Computed values

compound; space group; case; lab value; method; remark; result
Cu1 Sc1 Se2; No. 113; -; -; GAM; -; lowest q = 0 optical phonon frequency ν_opt (minus sign if imaginary) 42.70 cm⁻¹
Ge2 S4 Sb1 Sc1 Se1; No. 8; -; -; HSE12+SOC; -; electron effective mass 0.44 m_0
Li2 Na1 Rb1 Se2; No. 99; -; -; GGA-PBEsol; -; E_form -1.15 eV per atom
PdAu4Sn; C2/m; -; -; HSE; -; density of states within about 0.2 eV of the Fermi energy 0.258 states/eV per atom
Ag1 Au1 Hg1 Se1 Si1 Te3; No. 1; -; -; GGA-PBEsol; -; E_form -0.07 eV per atom
Pb1 Se3 Te1 Zn3; No. 160; -; -; PBEsol+D3(BJ); -; cell volume per atom 26.2 Å³/atom
Hg1 Mg1 Se1 Te1; No. 8; -; -; B1WC; -; theoretical smallest direct gap 1.329 eV
L12 CoPt3; -; +3% equibiaxial strain in (001), other strain components zero; -; MEAM (force field); without LO-TO splitting; maximum zone-center phonon frequency (no LO-TO splitting) 180 cm⁻¹
D03 Mn3Si; -; -; -; AM05; -; magnetic moment 0.28 μ_B/atom
C6 Si5 Sn1; No. 156; -; -; HSE; -; theoretical energy band gap 1.60 eV
Cl3 Cs1 Li2; No. 71; -; -; BEEF-vdW; "doubtful: the result may have an error that comes from the set-up or the analysis; without LO-TO splitting"; maximum zone-center phonon frequency (no LO-TO splitting) 415 cm⁻¹
stannite-type Cu2ZnSiTe4; -; uniaxial strain ∥ [110]: +1.5%; unstrained Cu2ZnSiTe4 (tetragonal, I-42m): band gap = 1.47 eV; HSE; -; "theoretical smallest direct gap 1.074 eV; E_strain 1.219 meV/atom; uniaxial stress σ (positive in tension) 1.258 GPa"
Cd2 Mg1 Se2 Te1; No. 12; -; -; PET-MAD-S 1.6 (machine-learned potential); -; cell volume per atom 24.0 Å³/atom
Br4 Ga1 I2 Mg1 Tl1; No. 5; -; -; GGA-PBEsol; -; "lowest q = 0 optical phonon frequency ν_opt (minus sign if imaginary) 27.73 cm⁻¹; average ε∞ 4.647; static refractive index n(0) averaged over directions 2.156"
Al2 C4 Ti5 V1; No. 156; -; -; LDA; -; density of states within about 0.4 eV of the Fermi energy 0.377 states/eV per atom
Be1 Li1 Sb1; No. 216; -; -; GGA-PBEsol; -; E_form -0.17 eV per atom
PtCoO2 delafossite; -; (0001)-plane biaxial strain: +1.2%; -; PET-MAD-S 1.6 (machine-learned potential); -; lowest q = 0 optical phonon frequency ν_opt (minus sign if imaginary) 152.2 cm⁻¹
Sn3SiO8; P3; -; -; r²SCAN; -; highest phonon frequency at q = 0 for the cell used in the calculation 1098 cm⁻¹
Mg1 Sn2 Y1; No. 139; -; -; r²SCAN; -; "lowest q = 0 optical phonon frequency ν_opt (minus sign if imaginary) 92.52 cm⁻¹; phonon-limited in-plane resistivity ρab at room temperature 21.40 μΩ-cm; phonon-limited electrical resistivity ρc at room temperature 21.98 μΩ-cm; electron-phonon interaction constant lambda 0.517; electron mean free path at room temperature 6.966 nm"
Co1 Fe1 Pt2; No. 123; -; -; HSE12s; -; magnetic moment 1.69 μ_B/atom
Ga1 N1; -; (11-20)-plane biaxial strain: +3%; unstrained Ga1 N1 (P63mc): volume = 11.52 Å³/atom (diffraction); GGA-PBEsol; -; cell volume per atom 11.9 Å³/atom
HfPdCuSn; F-43m; -; -; r²SCAN; -; E_form -0.42 eV per atom
beta-BeO; -; (110)-plane biaxial strain: +1.5%; unstrained BeO (P63mc): band gap = 10.6 eV; r²SCAN; -; theoretical smallest direct gap 7.846 eV
Pd1 Pt1 Se4; No. 14; +4.5% equibiaxial strain in (001), other strain components zero; -; HSE; -; theoretical energy band gap 0.68 eV
CH4; No. 217; at 1 GPa; -; PET-OMat-S+D3(BJ) (machine-learned potential); without LO-TO splitting; maximum zone-center phonon frequency (no LO-TO splitting) 3102 cm⁻¹
Pt2 Ti3 W1; No. 123; -; -; MACE-MPA-0 (machine-learned potential); -; lowest q = 0 optical phonon frequency ν_opt (minus sign if imaginary) 73.42 cm⁻¹
Ge1 Mg2 N4 Si1; No. 82; -; -; AK13; doubtful; hole effective mass (harmonic mean over directions) 1.680 m_0
F2 Mn2 O1 Se2 Sr2; No. 139; at 12 GPa; -; r²SCAN; -; cell volume per atom 15.8 Å³/atom
As1 Bi1 Ca2 Cs2; No. 99; -; -; PBEsol+D3(BJ); -; cell volume per atom 37.3 Å³/atom
In1 Ir1 Rh1 Ti1; No. 119; -; -; r²SCAN; without LO-TO splitting; maximum zone-center phonon frequency (no LO-TO splitting) 241 cm⁻¹
hexagonal LiIO3; -; (0001)-plane biaxial strain: +0.8%; unstrained LiIO3 (P63): band gap = 4.0 eV (298 K); SCAN+rVV10; -; theoretical energy band gap 3.91 eV
Co2 In3 Ta3; No. 189; -; -; MACE-MPA-0 (machine-learned potential); -; lowest q = 0 optical phonon frequency ν_opt (minus sign if imaginary) 72.74 cm⁻¹